Calculated properties

When Co6TiSi5 [Cmmm, No. 65] (at 6 gigapascals) is calculated with r2SCAN, the volume is 10.6 Å³/atom.
When Ti3Y5N8 [R-3m, No. 166] (uniaxial strain ∥ [1-100]: -1.6%) is calculated with AM05, the density of states within about 0.4 eV of the Fermi level is 0.276 states/eV per atom.
When SnZnCu2SeTe3 [Ama2, No. 40] is calculated with PET-OMat-S (machine-learned potential), the bulk modulus is 47 GPa.
We ran r2SCAN on VMo5 [C2/m, No. 12] and found that its calculated band gap is 0.00 eV.
When La2PdZnO6 [R-3] is calculated with ωB97X, the volume is 12.6 Å³/atom.
When CdTi4SiC2 [P-6m2, No. 187] is calculated with PBEsol, the lowest optical phonon at the zone centre (negative if imaginary) is 80.32 cm⁻¹.
When C12H28NiP2Se4 [P21/c, No. 14] (at 6 gigapascals) is calculated with r²SCAN+rVV10, the longest distance from P to its first shell of neighbours is 1.811 Å and the change in volume is -21.48 %.
When β-VAg3O4 is calculated with r2SCAN, the volume is 15.2 Å³/atom. In the lab, VAg3O4 (C2/c) shows a volume of 14.58 Å³/atom (100 K, diffraction).
When GaBP2 [P3m1, No. 156] (biaxially strained by +0.8% in the (11-20) plane) is calculated with HSE06, the calculated band gap is 0.89 eV.
When Al8W [I4/mmm, No. 139] (biaxially strained by +2% in the (001) plane) is calculated with r2SCAN, the lattice constant a is 8.867 Å, the lattice constant c is 3.642 Å, the density is 4.637 g/cm³, the mean distance to the nearest neighbour is 2.726 Å, the shortest distance from W to its first shell of neighbours is 2.718 Å and the longest distance from W to its first shell of neighbours is 2.888 Å.
We ran HSE06 on Hg2Be2SeTe3 [P3m1] (+2.4% biaxial strain in the (10-10) plane) and found that its calculated band gap is 0.17 eV.
When PtFeTaTi [F-43m, No. 216] is calculated with MACE-MPA-0 (machine-learned potential), the formation energy is -0.37 eV/atom.